DFT results

[DFT-PBE] hexagonal Fe1 Pt1 Sb1 in P-62m: average volume per atom = 17 Å^3/atom
[SevenNet-0 (machine-learned potential)] Ca2HfMnBi4 in P-4m2, -0.75% biaxial strain in the (001) plane: average volume per atom = 29 Å^3/atom
[MACE-MPA-0 (machine-learned potential)] tetragonal Co1 Fe6 Ni1 in P4/mmm: average volume per atom = 12 Å^3/atom
[MACE-MPA-0+D3(BJ) (machine-learned potential)] tetragonal yttrium tantalate in I-4m2, +0.8% isotropic strain within the (001) plane: average volume per atom = 15 Å^3/atom [observed: unstrained YTaO4 (P2/c): volume 12.21 Å³/atom (diffraction)]